* hexagonal Bi$_2$Si$_3$O$_9$ (P6$_3$/m), temperature: 300: PBEsol maximum directional κ$_{lat}$ at T = 300 K from the phonon BTE with PBEsol force constants 2.37 W/(m K), average lattice thermal conductivity of the isotopically pure crystal at 300 K (BTE, PBEsol) 2.34 W/(m K), proportion of heat-carrying phonon scattering caused by 4-phonon interactions at 300 K (Peierls-Boltzmann equation, DFT-PBEsol) 14.2 %, phonon mean free path at 50% cumulative lattice thermal conductivity at 300 K (BTE, PBEsol) 44.0 nm, κ$_{lat}$ (a axis, 300 K, PBEsol BTE) 2.37 W/(m K), PBEsol phonon thermal conductivity in the b direction at 300 K from Boltzmann transport theory 2.37 W/(m K)
* wurtzite-stannite Cu$_2$CdGeS$_4$ (Pmn2$_1$), temperature: 300: PBEsol maximum directional κ$_{lat}$ at T = 300 K from the phonon BTE with PBEsol force constants 5.84 W/(m K), average lattice thermal conductivity of the isotopically pure crystal at 300 K (BTE, PBEsol) 5.33 W/(m K), proportion of heat-carrying phonon scattering caused by 4-phonon interactions at 300 K (Peierls-Boltzmann equation, DFT-PBEsol) 18.3 %, phonon mean free path at 50% cumulative lattice thermal conductivity at 300 K (BTE, PBEsol) 161.9 nm, κ$_{lat}$ (a axis, 300 K, PBEsol BTE) 5.84 W/(m K), PBEsol phonon thermal conductivity in the b direction at 300 K from Boltzmann transport theory 4.55 W/(m K)
* chalcopyrite ZnGeP2 (I-42d), temperature: 300: PBEsol maximum directional κ$_{lat}$ at T = 300 K from the phonon BTE with PBEsol force constants 40.74 W/(m K), average lattice thermal conductivity of the isotopically pure crystal at 300 K (BTE, PBEsol) 45.02 W/(m K), proportion of heat-carrying phonon scattering caused by 4-phonon interactions at 300 K (Peierls-Boltzmann equation, DFT-PBEsol) 12.0 %, phonon mean free path at 50% cumulative lattice thermal conductivity at 300 K (BTE, PBEsol) 440.8 nm, κ$_{lat}$ (a axis, 300 K, PBEsol BTE) 40.74 W/(m K), PBEsol phonon thermal conductivity in the b direction at 300 K from Boltzmann transport theory 40.74 W/(m K); vs measured: thermal conductivity 35 W/(m K) (single crystal, in the basal plane)
* monoclinic SrAl$_2$O$_4$ (P2$_1$), temperature: 300: PBEsol maximum directional κ$_{lat}$ at T = 300 K from the phonon BTE with PBEsol force constants 2.63 W/(m K), average lattice thermal conductivity of the isotopically pure crystal at 300 K (BTE, PBEsol) 2.46 W/(m K), proportion of heat-carrying phonon scattering caused by 4-phonon interactions at 300 K (Peierls-Boltzmann equation, DFT-PBEsol) 9.7 %, phonon mean free path at 50% cumulative lattice thermal conductivity at 300 K (BTE, PBEsol) 30.3 nm, κ$_{lat}$ (a axis, 300 K, PBEsol BTE) 2.55 W/(m K), PBEsol phonon thermal conductivity in the b direction at 300 K from Boltzmann transport theory 2.24 W/(m K)
* trigonal Ni$_4$Nb$_2$O$_9$ (P$\bar{3}$c1), temperature: 300, grain: 20: PBEsol (remark: without scattering by spins) maximum directional κ$_{lat}$ at T = 300 K from the phonon BTE with PBEsol force constants 6.01 W/(m K), average lattice thermal conductivity of the isotopically pure crystal at 300 K (BTE, PBEsol) 5.68 W/(m K), κ$_{lat}$ (a axis, 300 K, PBEsol BTE) 6.01 W/(m K), PBEsol phonon thermal conductivity in the b direction at 300 K from Boltzmann transport theory 6.01 W/(m K), κ$_L$ along the c axis at 300 K from the phonon BTE with PBEsol 4.80 W/(m K)
* rhombohedral RbLuO$_2$ (R$\bar{3}$m), temperature: 300: PBEsol maximum directional κ$_{lat}$ at T = 300 K from the phonon BTE with PBEsol force constants 9.73 W/(m K), average lattice thermal conductivity of the isotopically pure crystal at 300 K (BTE, PBEsol) 8.03 W/(m K), proportion of heat-carrying phonon scattering caused by 4-phonon interactions at 300 K (Peierls-Boltzmann equation, DFT-PBEsol) 13.8 %, phonon mean free path at 50% cumulative lattice thermal conductivity at 300 K (BTE, PBEsol) 19.2 nm, κ$_{lat}$ (a axis, 300 K, PBEsol BTE) 9.73 W/(m K), PBEsol phonon thermal conductivity in the b direction at 300 K from Boltzmann transport theory 9.73 W/(m K)
* KGaSb4 (Pnma), temperature: 300: PBEsol maximum directional κ$_{lat}$ at T = 300 K from the phonon BTE with PBEsol force constants 1.93 W/(m K), average lattice thermal conductivity of the isotopically pure crystal at 300 K (BTE, PBEsol) 0.96 W/(m K), proportion of heat-carrying phonon scattering caused by 4-phonon interactions at 300 K (Peierls-Boltzmann equation, DFT-PBEsol) 15.0 %, phonon mean free path at 50% cumulative lattice thermal conductivity at 300 K (BTE, PBEsol) 10.4 nm, κ$_{lat}$ (a axis, 300 K, PBEsol BTE) 0.48 W/(m K), PBEsol phonon thermal conductivity in the b direction at 300 K from Boltzmann transport theory 1.93 W/(m K)
* Cr3BO6 (Pnma), temperature: 300: PBEsol (remark: without scattering by spins) maximum directional κ$_{lat}$ at T = 300 K from the phonon BTE with PBEsol force constants 32.99 W/(m K), average lattice thermal conductivity of the isotopically pure crystal at 300 K (BTE, PBEsol) 27.90 W/(m K), κ$_{lat}$ (a axis, 300 K, PBEsol BTE) 23.65 W/(m K), PBEsol phonon thermal conductivity in the b direction at 300 K from Boltzmann transport theory 25.84 W/(m K), κ$_L$ along the c axis at 300 K from the phonon BTE with PBEsol 32.99 W/(m K)
* tetragonal MgHg$_2$CdTe$_4$ (I$\bar{4}$2m), temperature: 300, grain: 20: PBEsol maximum directional κ$_{lat}$ at T = 300 K from the phonon BTE with PBEsol force constants 1.15 W/(m K), average lattice thermal conductivity of the isotopically pure crystal at 300 K (BTE, PBEsol) 1.06 W/(m K), proportion of heat-carrying phonon scattering caused by 4-phonon interactions at 300 K (Peierls-Boltzmann equation, DFT-PBEsol) 33.1 %, phonon mean free path at 50% cumulative lattice thermal conductivity at 300 K (BTE, PBEsol) 55.6 nm, κ$_{lat}$ (a axis, 300 K, PBEsol BTE) 1.15 W/(m K), PBEsol phonon thermal conductivity in the b direction at 300 K from Boltzmann transport theory 1.15 W/(m K)
* triclinic BiTiO$_4$ (P$\bar{1}$), temperature: 300: PBEsol maximum directional κ$_{lat}$ at T = 300 K from the phonon BTE with PBEsol force constants 3.08 W/(m K), average lattice thermal conductivity of the isotopically pure crystal at 300 K (BTE, PBEsol) 2.82 W/(m K), proportion of heat-carrying phonon scattering caused by 4-phonon interactions at 300 K (Peierls-Boltzmann equation, DFT-PBEsol) 8.4 %, phonon mean free path at 50% cumulative lattice thermal conductivity at 300 K (BTE, PBEsol) 29.4 nm, κ$_{lat}$ (a axis, 300 K, PBEsol BTE) 3.08 W/(m K), PBEsol phonon thermal conductivity in the b direction at 300 K from Boltzmann transport theory 2.68 W/(m K)
* rhombohedral MgZrO$_3$ (R3c), temperature: 300: PBEsol maximum directional κ$_{lat}$ at T = 300 K from the phonon BTE with PBEsol force constants 10.27 W/(m K), average lattice thermal conductivity of the isotopically pure crystal at 300 K (BTE, PBEsol) 9.83 W/(m K), proportion of heat-carrying phonon scattering caused by 4-phonon interactions at 300 K (Peierls-Boltzmann equation, DFT-PBEsol) 3.8 %, phonon mean free path at 50% cumulative lattice thermal conductivity at 300 K (BTE, PBEsol) 48.0 nm, κ$_{lat}$ (a axis, 300 K, PBEsol BTE) 9.42 W/(m K), PBEsol phonon thermal conductivity in the b direction at 300 K from Boltzmann transport theory 9.42 W/(m K)
* Ag2ZnGeTe4 (I-4), temperature: 300: PBEsol (remark: without scattering by electrons) maximum directional κ$_{lat}$ at T = 300 K from the phonon BTE with PBEsol force constants 2.05 W/(m K), average lattice thermal conductivity of the isotopically pure crystal at 300 K (BTE, PBEsol) 2.04 W/(m K), κ$_{lat}$ (a axis, 300 K, PBEsol BTE) 2.05 W/(m K), PBEsol phonon thermal conductivity in the b direction at 300 K from Boltzmann transport theory 2.05 W/(m K), κ$_L$ along the c axis at 300 K from the phonon BTE with PBEsol 2.00 W/(m K)
* ZnBe2Te3 (Cc), temperature: 300: PBEsol maximum directional κ$_{lat}$ at T = 300 K from the phonon BTE with PBEsol force constants 19.81 W/(m K), average lattice thermal conductivity of the isotopically pure crystal at 300 K (BTE, PBEsol) 19.74 W/(m K), proportion of heat-carrying phonon scattering caused by 4-phonon interactions at 300 K (Peierls-Boltzmann equation, DFT-PBEsol) 9.0 %, phonon mean free path at 50% cumulative lattice thermal conductivity at 300 K (BTE, PBEsol) 295.7 nm, κ$_{lat}$ (a axis, 300 K, PBEsol BTE) 19.05 W/(m K), PBEsol phonon thermal conductivity in the b direction at 300 K from Boltzmann transport theory 16.88 W/(m K)
* triclinic BaGa$_2$GeSe$_6$ (P1), temperature: 300: PBEsol maximum directional κ$_{lat}$ at T = 300 K from the phonon BTE with PBEsol force constants 0.71 W/(m K), average lattice thermal conductivity of the isotopically pure crystal at 300 K (BTE, PBEsol) 0.62 W/(m K), proportion of heat-carrying phonon scattering caused by 4-phonon interactions at 300 K (Peierls-Boltzmann equation, DFT-PBEsol) 13.6 %, phonon mean free path at 50% cumulative lattice thermal conductivity at 300 K (BTE, PBEsol) 10.7 nm, κ$_{lat}$ (a axis, 300 K, PBEsol BTE) 0.61 W/(m K), PBEsol phonon thermal conductivity in the b direction at 300 K from Boltzmann transport theory 0.61 W/(m K); vs measured: BaGa2GeSe6 (R3): thermal conductivity 0.63 W/(m K) (in the basal plane, 298 K)
* ZnCo2O4 (Fd-3m), temperature: 300: PBEsol maximum directional κ$_{lat}$ at T = 300 K from the phonon BTE with PBEsol force constants 49.94 W/(m K), average lattice thermal conductivity of the isotopically pure crystal at 300 K (BTE, PBEsol) 51.77 W/(m K), proportion of heat-carrying phonon scattering caused by 4-phonon interactions at 300 K (Peierls-Boltzmann equation, DFT-PBEsol) 4.5 %, phonon mean free path at 50% cumulative lattice thermal conductivity at 300 K (BTE, PBEsol) 177.1 nm, κ$_{lat}$ (a axis, 300 K, PBEsol BTE) 49.94 W/(m K), PBEsol phonon thermal conductivity in the b direction at 300 K from Boltzmann transport theory 49.94 W/(m K)
* half-Heusler LaPdBi, temperature: 300: PBEsol maximum directional κ$_{lat}$ at T = 300 K from the phonon BTE with PBEsol force constants 3.52 W/(m K), average lattice thermal conductivity of the isotopically pure crystal at 300 K (BTE, PBEsol) 3.56 W/(m K), proportion of heat-carrying phonon scattering caused by 4-phonon interactions at 300 K (Peierls-Boltzmann equation, DFT-PBEsol) 12.5 %, phonon mean free path at 50% cumulative lattice thermal conductivity at 300 K (BTE, PBEsol) 21.7 nm, κ$_{lat}$ (a axis, 300 K, PBEsol BTE) 3.52 W/(m K), PBEsol phonon thermal conductivity in the b direction at 300 K from Boltzmann transport theory 3.52 W/(m K)